## YSc2Ru2 in #127
r2SCAN results
reflection dip wavelength λ_dip: 440 nm
reflectivity at the dip: 53 %

## C26H32N10NiS2 in #2
r2SCAN+rVV10 results
mean Bader atomic volume of nickel: 8.8 Å³
mean Bader atomic volume of carbon: 10.8 Å³
mean Bader atomic volume of nitrogen: 12.8 Å³
mean Bader atomic volume of hydrogen: 6.5 Å³
mean Bader atomic volume of sulfur: 34.3 Å³

## EuB12H12 in #159
r2SCAN results
magnetization M: 0.3 μ_B/atom

## Chevrel-phase SnMo6Se8
r2SCAN results
occupied Se 4p band center relative to the Fermi level: -3.33 eV

## Fe2CoRh9 in #123
r2SCAN results
density of states at the Fermi level: 0.82 per eV per atom

## Nb6MnRh in #200
r2SCAN results
plasma energy ħω_p: 2.34 eV
rms electron group velocity at EF: 2.07 ×10⁵ m/s
product of electrical resistivity ρ and carrier mean free path λ: 21.9 ×10⁻¹⁶ Ω m²

## Na3Li2ReO6 in #12
r2SCAN shifted to the HSE06 gap results
589 nm refractive index for polarization 32° off the c-axis: 2.13
refractive index nb at 589 nm: 2.18
principal refractive index at 589 nm (13° from a): 2.20

## C6H5NO2S3 in P21/c
r2SCAN+rVV10 results
n-type DOS effective mass: 7.7 m_0
effective DOS Nc (T = 300 K): 5.3e+20 cm^-3
energy separation to the next conduction band: 0.00 eV
mh: 15 m_0
density of states effective mass of holes: 12 m_0
300 K effective density of valence-band states NV: 9.8e+20 cm^-3

## KGa(PO4)F in #33
r2SCAN shifted to the HSE06 gap results
na(589 nm): 1.58
refractive index nb at 589 nm: 1.58
refractive index at 589 nm for light polarized along c: 1.57

## Zr2Fe3Ir in #166
r2SCAN results
density of states at the Fermi level with spin-orbit coupling: 0.71 per eV per atom
cohesive energy with SOC: 5.67 eV atom⁻¹

## Ba4SbIBr2 in P2/m
r2SCAN+rVV10 results
Ba–Br nearest-neighbor distance: 3.32 Å
Ba–Sb nearest-neighbor distance: 3.36 Å
Ba–I nearest-neighbor distance: 3.47 Å

## MoMn8Ru3 in #156
r2SCAN results
shear elastic modulus: 98.0 GPa
Young's modulus of elasticity: 237 GPa
Poisson's ratio: 0.21
theoretical density: 9.00 g/cm^3
modulus of hydrostatic compression: 134 GPa
elastic anisotropy index Aᵁ: 0.10

## ScMgAgIn in #216
r2SCAN results
ε2^inter(3 eV): 19
ε2^inter(5 eV): 8.5

## BaCm2F8 in #12
r2SCAN shifted to the HSE06 gap results
RI (long-wavelength limit): 1.59
ion-clamped dielectric constant: 2.52
index of refraction at 589 nm: 1.59
optical anisotropy Δn in the long-wavelength limit: 0.020
birefringence at 589 nm: 0.020
Abbe number (νd): 96

## Cs3PbCo2F9 in #164
r2SCAN+U shifted to the HSE06 gap results
RI (long-wavelength limit): 1.64
ion-clamped dielectric constant: 2.69
index of refraction at 589 nm: 1.66
optical anisotropy Δn in the long-wavelength limit: 0.001
birefringence at 589 nm: 0.001
Abbe number (νd): 53

## HfTiNi4Al2 in #187
r2SCAN results
volume per atom: 14 Å^3/atom

## Mg6Ga5Ge in #65
r2SCAN results
worst-axis resistivity scaling figure of merit ρ0 × λ: 9.53 ×10⁻¹⁶ Ω m²

## SmRu2Si2 in #139
r2SCAN results
average interband dielectric loss factor ε″ over the 800–2500 nm band: 21

## SrMgAuGe2 in #119
r2SCAN results
color coordinate L*: 72
a* value: -2
CIELAB b*: -1
CIE 1976 a,b chroma: 2

## FeSbS in #14
r2SCAN results
stiffness coefficient c46: -20.8 GPa

## Ca2Rh3CuAs4 in #115
r2SCAN results
Rh 4d PDOS per atom integrated over occupied states: 8.4
occupied Rh 4d band center relative to the Fermi level: -2.84 eV
Cu 3d PDOS per atom integrated over occupied states: 9.7
occupied Cu 3d band center relative to the Fermi level: -3.22 eV
As 4s PDOS per atom integrated over occupied states: 1.7
occupied As 4s band center relative to the Fermi level: -11.82 eV

## CdAs2 in #14
r2SCAN+rVV10 shifted to the HSE06 gap results
RI (long-wavelength limit): 3.34
ion-clamped dielectric constant: 11.2
index of refraction at 589 nm: 3.71
optical anisotropy Δn in the long-wavelength limit: 0.460
birefringence at 589 nm: 0.413
lowest photon energy with direct absorption coefficient α_dir ≥ 1 μm⁻¹: 0.67 eV
lab value: CdAs2 (I4122): electronic permittivity = 10 (high-frequency reflectivity), size of the birefringence = 0.36 (at 1300 nm, optically positive, infrared dispersion of the refractive indices)

## Ba3Au8Bi3 in C2/m
r2SCAN+rVV10 results
Bi 6p PDOS per atom integrated over occupied states: 3.8
occupied Bi 6p band center relative to the Fermi level: -3.04 eV

## La5MgZn4 in P4/mmm
r2SCAN results
worst-axis resistivity scaling figure of merit ρ0 × λ: 23.4 ×10⁻¹⁶ Ω m²

## MgNb4S8 in #194
r2SCAN results
Nb 4d PDOS per atom integrated over occupied states: 4.1
S 3p PDOS per atom integrated over occupied states: 4.5
occupied S 3p band center relative to the Fermi level: -3.43 eV

## Ca4TiTa3N8 in R-3m
r2SCAN results
color coordinate L*: 54
a* value: 1
CIELAB b*: -10
CIE 1976 a,b chroma: 10

## FeCoNiZn in #216
r2SCAN results
density of states at the Fermi level: 0.19 per eV per atom

## Al2SeS2 in #109
r2SCAN+rVV10 results
energy offset between the first and second valence bands: 0.02 eV

## Ba2InO3Cl in #129
r2SCAN shifted to the HSE06 gap results
real part of the refractive index at 589 nm with the electric field perpendicular to c: 1.95
refractive index at 589 nm for light polarized along c: 1.96

## La3IrBr3 in I4132
r2SCAN+rVV10 results
volume per atom: 32 Å^3/atom
lab value: volume = 32.22 Å³/atom (293 K, diffraction)

## CdMnO2Cl in #11
r2SCAN+U results
Mn–O nearest-neighbor distance: 1.84 Å
Cd–O nearest-neighbor distance: 2.20 Å
Mn–Cl nearest-neighbor distance: 2.65 Å

## RhPtSn in #194
r2SCAN results
hyperbolic bandwidth: 0.00 eV
average interband dielectric loss factor ε″ over the 800–2500 nm band: 35